formula	symmetry	case	functional	result	expt.
tetragonal Mo₃RuV₄	P4/mmm	-	PBEsol	DOS near EF (about ±0.2 eV) 0.628 states/eV per atom	-
TaVPt8	Cmmm	on the lattice of ZrTaPt8	r2SCAN	average distance from each atom to its closest neighbor 2.769 Å; average of the 12 shortest interatomic distances from the V site 2.768 Å	-
hexagonal Fe₃GeTe₂	P6₃/mmc	-	OFR2	DOS near EF (about ±0.4 eV) 0.597 states/eV per atom; spin polarization P close to the Fermi level -0.92 %; largest on-site spin moment 2.632 μ_B	ordered moment 1.625 μB (for Fe, saturation moment per Fe at 0 K)
CsYMnCl6	P-31m	-	HSE06	largest on-site spin moment 4.584 μ_B; E − E(P312 ordering) 81.11 meV atom⁻¹	-